monoclinic MnCr₂Se₄ (C2/m, No. 12) / HSE06 hybrid DFT / calculated Eg^dir 1.27 eV / bandgap calculated with spin–orbit coupling (SOC) 1.25 eV
tetragonal K₂BeSnTe₄(100) surface (I4̄2m, No. 121) / r2SCAN+rVV10 / surface energy σ 0.33 J m-2
orthorhombic La₉Ni₅O₁₉ (Fmm2, No. 42), Ca interstitial / r2SCAN+U / V(host + one Ca atom) − V(host) 14.9 Å³ / difference in total cell magnetic moment (with minus without one interstitial Ca atom) 0.06 μ_B
rhombohedral KTmO₂ (R3̄m, No. 166) / r2SCAN meta-GGA / minimum anti-site pair energy 3.83 eV
Y2Zn7Al (P-4m2), (112) surface / r2SCAN meta-GGA / ΔE_ads of undissociated NH₃ at the r²SCAN level -1.13 eV
trigonal Li₅Ga₄ (P3̄m1, No. 164) / r2SCAN+rVV10 / volume per atom 14.6 Å^3/atom
Zr3O3N2 (Cmcm), Ni on Zr's site / r2SCAN, against HSE06's band edges / donor level below the CBM 2.76 eV / acceptor ionization energy ΔEA from the valence band edge 1.32 eV / min(ET − EV, EC − ET) for the deepest defect level 1.85 eV
orthorhombic Ca2Si (Pnma) / HSE06 hybrid DFT / calculated Eg^dir 0.71 eV [expt.: band gap 0.9 eV (298 K, from conductivity slope or optical absorption edge, not stated which)]
Zr2NiGe2 (C2/m), (10-1) surface, no spin / r2SCAN meta-GGA / work function φ 3.95 eV
CrTaSe5 (P21/m) / r2SCAN+rVV10 / crystal density 6.91 g cm⁻³ / signed distance to the hull of all other phases (positive above) -6 meV per atom / E_coh per atom 4.40 eV per atom / electronic DOS g(EF) 0.19 per eV per atom
orthorhombic ZrCrSi(102) surface (Pnma, No. 62) / r2SCAN meta-GGA / surface energy σ 2.17 J m-2
monoclinic Gd₄C₂I₅ (C2/m, No. 12) / r2SCAN+rVV10 / B0 36 GPa
cubic cobalt(II,III) sulfide (Fd3̄m, No. 227), As interstitial / r2SCAN meta-GGA (remark: with one Co atom pushed out of its site) / V(host + one As atom) − V(host) 13.9 Å³
orthorhombic InGaSeS₂ (Cmc2₁, No. 36) / HSE06 hybrid DFT / calculated band-gap energy 2.64 eV
Bi2O2S (Pnnm), start: r²SCAN / G₀W₀@r2SCAN / minimum direct G0W0 band gap (r2SCAN starting point) 2.15 eV / energy difference between the lowest direct and fundamental quasiparticle gaps (G₀W₀, r²SCAN starting point) 0.43 eV
hexagonal GdIr₃B₂(213̄1) surface (P6/mmm, No. 191) / r2SCAN meta-GGA / work function φ 4.28 eV
RuTe2 (Pa-3), (110) surface / r2SCAN meta-GGA / surface energy σ 1.17 J m-2
tetragonal Li₂SrSiS₄ (I4̄2m, No. 121) / an estimate of Ce³⁺'s light (r2SCAN+U ΔSCF and a learned potential's force constants, scaled to measurement) / estimated Eem (Ce³⁺, 5d→4f) 3.11 eV
orthorhombic strontium metaplumbate / HSE06 hybrid DFT / calculated Eg^dir 1.38 eV / bandgap calculated with spin–orbit coupling (SOC) 1.36 eV [expt.: band gap 1.76 eV (optical)]
monoclinic Mn₃Pt₇(510) surface (C2/m, No. 12) / RPBE / E_ads(H) from RPBE -0.37 eV / ΔE_ads(CH₃) at the RPBE level 0.74 eV / RPBE adsorption energy difference ΔE_H − ΔE_CH₃ -1.10 eV
hexagonal ScNi₂Ge(112̄0) surface (P6₃/mmc, No. 194) / the study of adsorption in HSE06+D4 (starting from r2SCAN's structures) / ΔE_O* (HSE06+D4) -1.835 eV
tetragonal Ni(VO)₂(PO₄)₂·4H₂O (I4/m, No. 87) / r2SCAN+U / volume per atom 9.6 Å^3/atom
ScPd (Pm-3m) / r2SCAN meta-GGA / crystal density 7.03 g cm⁻³ / E_coh per atom 4.97 eV per atom / electronic DOS g(EF) 0.597 per eV per atom
Pt5Cu6 (R-3m) / r2SCAN meta-GGA / B0 213 GPa